When Bi2O2Se (I4/mmm) (at 5 GPa) is calculated with PBEsol, the dilatation ΔV/V is -4.986 %.

We ran evGW@r²SCAN on ZnAlAsO (Pca21) and found that its calculated band gap is 1.80 eV.

When Zr2AgAl (P4/mmm) (+1.5% uniaxial strain along [110]) is calculated with PBEsol, the atomic volume is 18.9 Å3/atom.

We ran r²SCAN on MoB (I4_1/amd) (remark: without LO-TO splitting) and found that its top zone-centre optical mode is 667 cm-1.

We ran BEEF-vdW on NbAu (P4/mmm) and found that its DOS within ~0.2 eV of EF is 0.913 states/eV per atom, its average Fermi velocity is 5.090 10⁵ m/s, its Voigt–Reuss–Hill shear modulus is 64.89 GPa, its Hill Young's modulus EH is 172.3 GPa, its elastic stiffness coefficient c11 is 238.3 GPa and its elastic stiffness coefficient c12 is 106.3 GPa.

When Ni5Sn (Cmmm) is calculated with r²SCAN, the magnetic moment per atom is 0.33 Bohr magnetons per atom.

We ran PBE0 on calcite-type ZnCO3 (under biaxial strain of -3% in the (11-20) plane, other dimensions fixed) and found that its calculated band gap is 6.63 eV.

We ran r²SCAN on BaIn2 (Imma) and found that its distance from barium to the furthest atom in its first coordination sphere is 4.382 Å.

Experiment gives Ni3Al (Pm-3m) a saturation moment per atom of 0.0575 μB (L12). We ran HISS on γ′-Ni3Al and found that its magnetic moment per atom is 0.30 Bohr magnetons per atom.

When Ge6S2Se3Te (C2/m) is calculated with PBEsol, the atomic volume is 21.7 Å3/atom.

When Cs4MoWO4S4 (C2) is calculated with r²SCAN, the CBM effective mass is 2.36 mₑ.

When CuIn2AsSe2 (I-4m2) ((001) in-plane biaxial strain of +1.5%) is calculated with HSE06, the calculated minimum vertical band gap is 0.390 eV, the E(ε) − E(0) is 2.760 meV/atom and the average in-plane stress (σxx + σyy)/2 (tensile > 0) is 1.099 GPa.

When NaLaSeS (C2/m) is calculated with r²SCAN, the density ρ is 4.192 g/cm^3, the average nearest-neighbor distance is 2.963 Å, the a is 13.76 Å, the unit-cell parameter b is 4.294 Å, the unit-cell parameter c is 7.441 Å and the cell angle beta (conventional cell) is 100.4 deg.

When MgCuN (P42/mmc) is calculated with MACE-MPA-0 (machine-learned potential), the elastic stiffness coefficient c44 is 35.10 GPa, the Poisson's ratio from the Hill-averaged bulk and shear moduli is 0.296, the longitudinal sound speed in the polycrystalline material is 6.332 km s⁻¹, the polycrystalline transverse sound velocity is 3.410 km s⁻¹ and the θD from the mean sound velocity is 486.0 K.

We ran LDA on Sr3As2 (P-3m1) and found that its calculated band gap is 0.56 eV.

When ZnNbPt2 (P4/mmm) is calculated with PET-OMAD-S (machine-learned potential), the formation energy per atom is -0.62 eV/atom.

We ran r²SCAN+rVV10+SOC on Ba2MgTe2Cl2 (I4/mmm) and found that its atomic volume is 35.6 Å3/atom.

When Li2Ag2TiS4 (C222) is calculated with PBEsol, the atomic volume is 22.8 Å3/atom.

Measurements on Au2Al (phase not stated) find a band gap of 0 eV (metallic, no gap). We ran PBEsol+SOC on MoSi2-type Au2Al (I4/mmm) and found that its calculated band gap is 0.00 eV.

We ran vdW-DF2 on In2SSeTe (P2_1/m) (in the unit cell of Sb2SSeTe) (remark: doubtful: the gap is so narrow that the bands may be crossed or inverted) and found that its calculated minimum vertical band gap is 0.162 eV.

In the lab, NaKSe (Pnma) shows a volume of 28.00 Å³/atom (diffraction). When NaKSe (F-43m) is calculated with r²SCAN+D3(BJ), the atomic volume is 31.3 Å3/atom.

When W4Nb3 (I4/mmm) is calculated with PBEsol, the DOS within ~0.2 eV of EF is 0.483 states/eV per atom, the Voigt–Reuss–Hill shear modulus is 103.7 GPa, the Hill Young's modulus EH is 274.7 GPa, the elastic stiffness coefficient c11 is 440.9 GPa, the elastic stiffness coefficient c12 is 168.0 GPa and the elastic stiffness coefficient c13 is 172.3 GPa.

We ran PBEsol on Dy2Pt2BiSb (P-4m2) and found that its calculated band gap is 0.00 eV.

We ran PET-OMat-S (machine-learned potential) on PdPtNiSi3 (R3m) and found that its bulk modulus B0 is 135 GPa.